LDA run on Ge5Si [C2/m], (110) surface, 7.6 Å film, hydrogen-capped (remark: doubtful: the k-points may have missed a band edge, or a crossing of bands) finished: calculated band gap = 1.70 eV
LDA+U run on Na3Li3Zn2NiO6 [P31m] finished: calculated band gap = 0.00 eV
HSE06 run on FeIr2Pd [R3m] finished: calculated band gap = 0.00 eV
mBEEF run on Ba-Ag-Al compound BaAg2Al2 [I4/mmm], (1 0 0) face, 6.7 Å film finished: calculated band gap = 0.00 eV
r2SCAN run on Y-Pt-Ga compound YPt2Ga, (10-10) film, about 11 Å thick (on the ordered crystal's own axes), with Au for the outermost Pt finished: calculated band gap = 0.00 eV
LDA run on ordered InP0.4As0.6 (1 0 0) [I-4m2], 4.2 Å film finished: calculated band gap = 1.46 eV; vs experiment: InP0.4As0.6 (alloy, F-43m): band gap 0.79 eV (film, 77 K, photoluminescence)
HISS run on ordered MgS0.5Se0.5 (1 1 0) [I-42d], 12.3 Å film finished: calculated band gap = 4.36 eV
HSE06 run on tetragonal Ba2CaReO6 (1 0 0), 8.8 Å film finished: calculated band gap = 0.00 eV